Simulation summary

tetragonal ordered AlP0.8As0.2 (I-4, no. 82) by DFT (r2SCAN) → elastic constant C33 133.1 GPa, elastic constant C44 65.06 GPa, Poisson's ratio (Hill average) 0.259, Vickers hardness (empirical estimate) 7.588 GPa, longitudinal speed of sound in a polycrystal 7.650 km/s, transverse speed of sound in a polycrystal 4.363 km/s
rhombohedral HgBaO2 (R-3m, no. 166) by DFT (PBEsol) → elastic constant C33 140.4 GPa, elastic constant C44 5.44 GPa
tetragonal ordered Ga0.5Al0.5P (P-4m2, no. 115) by DFT (r2SCAN) → elastic constant C33 139.5 GPa, elastic constant C44 69.22 GPa
hexagonal Be (P63/mmc, no. 194) by DFT (PBE) → elastic constant C33 402.9 GPa, elastic constant C44 179.3 GPa, Poisson's ratio (Hill average) 0.074, longitudinal speed of sound in a polycrystal 13.82 km/s, transverse speed of sound in a polycrystal 9.369 km/s, elastic Debye temperature 1530 K; vs measured: C33 336.4 GPa (hcp, single crystal), C44 162.5 GPa (hcp, single crystal), Poisson's ratio 0.032 (polycrystal, 295 K), longitudinal speed of sound 12.89 km/s (isotropic), transverse speed of sound 8.9 km/s, Debye temperature 1000 K (hcp, moderate-temperature value)
WC-type NbN by DFT (PBEsol) → elastic constant C33 800.5 GPa, elastic constant C44 232.1 GPa, Poisson's ratio (Hill average) 0.230, longitudinal speed of sound in a polycrystal 8.816 km/s, transverse speed of sound in a polycrystal 5.223 km/s, elastic Debye temperature 778.2 K; vs measured: NbN (hexagonal epsilon-NbN, P63/mmc): Poisson's ratio 0.272 (ceramic, 300 K, ultrasonic interferometry), longitudinal speed of sound 8.77 km/s (ceramic, 300 K, ultrasonic interferometry), transverse speed of sound 4.91 km/s (ceramic, 300 K, ultrasonic interferometry), Debye temperature 738 K (ceramic, 300 K, from elastic constants, ultrasonic interferometry)
tetragonal ordered Ge0.25Si0.75 (P-4m2, no. 115) by DFT (PBE) → elastic constant C33 136.3 GPa, elastic constant C44 69.04 GPa, Poisson's ratio (Hill average) 0.206, Vickers hardness (empirical estimate) 8.691 GPa, longitudinal speed of sound in a polycrystal 7.177 km/s, transverse speed of sound in a polycrystal 4.367 km/s
Sc2PI3 (P4/mmm) by BLYP → elastic constant C33 112.5 GPa, elastic constant C44 15.49 GPa, Poisson's ratio (Hill average) 0.256, longitudinal speed of sound in a polycrystal 4.158 km/s, transverse speed of sound in a polycrystal 2.381 km/s, elastic Debye temperature 248.2 K
rhombohedral ordered Ga0.5Al0.5N (R3m, no. 160) by DFT (PBE) → elastic constant C33 395.6 GPa, elastic constant C44 94.73 GPa, Poisson's ratio (Hill average) 0.247, Vickers hardness (empirical estimate) 16.73 GPa, longitudinal speed of sound in a polycrystal 8.453 km/s, transverse speed of sound in a polycrystal 4.896 km/s
tetragonal PbHfSr2O6 (P4/mmm, no. 123) by DFT (PBEsol) → elastic constant C33 297.8 GPa, elastic constant C44 61.80 GPa, Poisson's ratio (Hill average) 0.272, longitudinal speed of sound in a polycrystal 5.822 km/s, transverse speed of sound in a polycrystal 3.260 km/s, elastic Debye temperature 444.2 K
tetragonal PbLi2NP (P4/mmm, no. 123), same cell size and shape as Li2PbNAs by RPBE → elastic constant C33 97.85 GPa, elastic constant C44 18.20 GPa
Nb2SnC MAX phase (P63/mmc) by DFT (r2SCAN) → elastic constant C33 272.4 GPa, elastic constant C44 107.1 GPa
Hf3SSe5 (P3m1) by PBE+D3(BJ) → elastic constant C33 46.16 GPa, elastic constant C44 13.74 GPa, Poisson's ratio (Hill average) 0.208
tetragonal BeTeO4 (I-4, no. 82) by DFT (PBEsol) → elastic constant C33 39.37 GPa, elastic constant C44 17.71 GPa, Poisson's ratio (Hill average) 0.189, longitudinal speed of sound in a polycrystal 3.478 km/s, transverse speed of sound in a polycrystal 2.153 km/s, elastic Debye temperature 287.0 K
tetragonal ordered Hf0.5Zr0.5Ge0.5Si0.5O4 (I-4, no. 82) by DFT (PBEsol) → elastic constant C33 337.4 GPa, elastic constant C44 79.62 GPa
tetragonal AuPt (P4/mmm, no. 123) by DFT (PBE) → elastic constant C33 215.6 GPa, elastic constant C44 39.64 GPa
rhombohedral ScGaO3 (R32, no. 155) by DFT (PBEsol) → elastic constant C33 286.8 GPa, elastic constant C44 77.23 GPa, Poisson's ratio (Hill average) 0.317, longitudinal speed of sound in a polycrystal 7.844 km/s, transverse speed of sound in a polycrystal 4.057 km/s, elastic Debye temperature 614.0 K
Lu3InN4 (I4/mmm) by DFT (PBEsol) → elastic constant C33 336.2 GPa, elastic constant C44 131.4 GPa, Poisson's ratio (Hill average) 0.212, longitudinal speed of sound in a polycrystal 5.640 km/s, transverse speed of sound in a polycrystal 3.408 km/s, elastic Debye temperature 477.1 K
C40 VSi2 (P6222) by DFT (PBE) → elastic constant C33 438.0 GPa, elastic constant C44 134.4 GPa, Poisson's ratio (Hill average) 0.169, longitudinal speed of sound in a polycrystal 8.960 km/s, transverse speed of sound in a polycrystal 5.654 km/s, elastic Debye temperature 792.5 K; vs measured: C33 422.3 GPa (experimental value quoted from Chu et al. 1996), C44 135.7 GPa (experimental value quoted from Chu et al. 1996), Poisson's ratio 0.158 (single crystal, Hill average of measured single-crystal elastic constants), longitudinal speed of sound 8.757 km/s (ultrasonic), transverse speed of sound 5.535 km/s (ultrasonic), Debye temperature 665 K (calorimetric, low-temperature specific heat)
rhombohedral WS2 by DFT (LDA) → elastic constant C33 66.35 GPa, elastic constant C44 28.37 GPa, Poisson's ratio (Hill average) 0.201
MgGeN2 (R3m) by DFT (PBEsol) → elastic constant C33 304.7 GPa, elastic constant C44 52.26 GPa, Poisson's ratio (Hill average) 0.285, longitudinal speed of sound in a polycrystal 7.330 km/s, transverse speed of sound in a polycrystal 4.021 km/s, elastic Debye temperature 583.5 K
CsRbFCl (P4mm) by DFT (PBE) → elastic constant C33 16.08 GPa, elastic constant C44 3.37 GPa, Poisson's ratio (Hill average) 0.313, longitudinal speed of sound in a polycrystal 2.579 km/s, transverse speed of sound in a polycrystal 1.345 km/s, elastic Debye temperature 136.2 K
wurtzite GaP by DFT (PBE) → elastic constant C33 173.8 GPa, elastic constant C44 41.29 GPa, Poisson's ratio (Hill average) 0.231, Vickers hardness (empirical estimate) 7.576 GPa, longitudinal speed of sound in a polycrystal 5.984 km/s, transverse speed of sound in a polycrystal 3.540 km/s; vs measured: GaP (F-43m): Poisson's ratio 0.31 (single crystal), Knoop hardness 950 kgf/mm², or 9.32 GPa (25 g load, orientation-dependent), longitudinal speed of sound 6.3 km/s, transverse speed of sound 3.75 km/s
trigonal PbSi2 (P3m1, no. 156) by DFT (PBEsol) → elastic constant C33 114.7 GPa, elastic constant C44 29.52 GPa, Poisson's ratio (Hill average) 0.263, longitudinal speed of sound in a polycrystal 4.218 km/s, transverse speed of sound in a polycrystal 2.391 km/s, elastic Debye temperature 267.2 K
hexagonal ordered InGa0.5Al0.5S3 (P-6m2, no. 187) by DFT (PBE) → elastic constant C33 136.7 GPa, elastic constant C44 37.78 GPa, Poisson's ratio (Hill average) 0.327, longitudinal speed of sound in a polycrystal 5.305 km/s, transverse speed of sound in a polycrystal 2.691 km/s, elastic Debye temperature 323.2 K